DFT results

| compound | symmetry | system | theory | result | lab value |
|---|---|---|---|---|---|
| Al$_{3}$PN$_{2}$ | Cmc2$_{1}$ | uniaxial strain ε = -1.5% along [001] | PBE | volume 13.1 Å³ per atom | - |
| GaGeSbTe$_{4}$ | I$\bar{4}$m2 | in the unit cell of ScGeSbTe$_{4}$ | r²SCAN | density of states within about 0.2 eV of the Fermi level 0.450 states/eV per atom | - |
| ordered PbZr$_{0.5}$Ti$_{0.5}$O$_{3}$ | Pmm2 | (001) in-plane biaxial strain of +3% | PBEsol | volume 13.8 Å³ per atom | - |
| KPdIn | F-43m | at 4.5 GPa | CHGNet 0.3.0 (machine-learned potential) | volume 25.7 Å³ per atom | - |
| rock-salt SrO | - | at 6 GPa | PET-MAD-S 1.6 (machine-learned potential) | volume 16.2 Å³ per atom | SrO (Fm-3m) at ambient pressure: volume 14.99 Å³/atom (diffraction) |
| HfMoN2 | P-3m1 | - | revPBE | density of states within about 0.2 eV of the Fermi level 0.267 states/eV per atom; mean Fermi velocity 3.920 10⁵ m/s | - |
| InKS$_{2}$ | I$\bar{4}$2d | - | LDA | calculated band gap 1.75 eV | - |
| Zr$_{3}$HfC$_{3}$N | R3m | (11$\bar{2}$0) in-plane biaxial strain of +0.8% | PBEsol | lattice constant a 3.292 Å; lattice constant c 32.30 Å; density 8.304 g/cm³; mean distance to the nearest neighbour 2.292 Å; shortest distance from N to its first shell of neighbours 2.315 Å; longest distance from N to its first shell of neighbours 2.367 Å | - |
| PtHfSe$_{4}$ | P$\bar{3}$m1 | - | rev-vdW-DF2 | lattice constant a 3.736 Å; lattice constant c 11.52 Å; density 8.224 g/cm³; mean distance to the nearest neighbour 2.602 Å; shortest distance from Pt to its first shell of neighbours 2.526 Å; longest distance from Pt to its first shell of neighbours 2.526 Å | - |
| ordered In$_{0.5}$Ga$_{0.5}$S$_{0.5}$Se$_{0.5}$ | P3m1 | - | r2SCAN+D4 | lowest optical phonon at the zone centre (negative if imaginary) 18.69 cm⁻¹ | - |
| ordered Ta$_{0.25}$Nb$_{0.75}$N | P$\bar{6}$m2 | uniaxial strain ε = -1.6% along [11$\bar{2}$0] | PBE | calculated band gap 0.00 eV | - |
| ordered Ta$_{0.5}$Nb$_{0.5}$C | R$\bar{3}$m | - | PBEsol | density of states within about 0.2 eV of the Fermi level 0.336 states/eV per atom; mean Fermi velocity 7.664 10⁵ m/s | - |
| Ga$_{4}$Ca | I4/mmm | in the unit cell of NaGa$_{4}$ | PBE | density of states within about 0.2 eV of the Fermi level 0.328 states/eV per atom; Drude plasma energy (mean over directions) 5.627 eV; Drude plasma energy (in the basal plane) 6.264 eV; Drude plasma energy (along c) 4.062 eV; resistivity times mean free path, ρλ (mean over directions) 14.76 10⁻¹⁶ Ω m²; resistivity times mean free path, ρλ (in the basal plane) 12.58 10⁻¹⁶ Ω m² | - |
| CuW | P4/mmm | - | rev-vdW-DF2 | density of states within about 0.2 eV of the Fermi level 0.796 states/eV per atom; mean Fermi velocity 4.886 10⁵ m/s | - |
| Ga$_{5}$InAs$_{6}$ | P3m1 | - | r²SCAN | bulk modulus 69 GPa | - |
| Fe6Al2C | P4/mmm | - | MACE-MPA-0 (machine-learned potential) | shear modulus (Hill average) 92.84 GPa; Young's modulus (Hill average) 241.2 GPa; elastic constant C11 343.2 GPa; elastic constant C12 93.18 GPa; elastic constant C13 176.2 GPa; elastic constant C33 230.2 GPa | - |